MnRh2In in R-3m by SevenNet-0 (machine-learned potential) => volume 15.6 Å³ per atom
Cu3Au-type Ni₃Sn by DFT-r2SCAN => volume 12.5 Å³ per atom; vs experiment: volume 13.03 Å³/atom (diffraction)
CuAgCdSiTe4 in I-4 by DFT-r2SCAN => computed band gap 0.62 eV
tetragonal MgAuZn₂ in No. 119 by DFT-r2SCAN => elastic constant C13 84.90 GPa, elastic constant C33 111.0 GPa, elastic constant C44 43.34 GPa, Drude plasma energy (mean over directions) 7.589 eV, Drude plasma energy (in the basal plane) 7.998 eV, Drude plasma energy (along c) 6.698 eV